DFT results

Ba2Mg2Sb2O (P6_3/mmc) was studied in PET-OMat-S (machine-learned potential), where its volume equals 29 Å³ per atom. Sr3Mg2CoO6 (C2) was studied in HSE, where its volume equals 15 Å³ per atom. Mg2Cd3S4Se (R3m) (-0.75% biaxial strain in the (10-10) plane) was studied in GGA-PBEsol, where its volume equals 24 Å³ per atom. θ-tantalum nitride (+1.5% biaxial strain parallel to (10-10)) was studied in MS-B86bl, where its volume equals 11 Å³ per atom. When unstrained TaN (P-6m2) is measured, the volume is 10.78 Å³/atom (diffraction).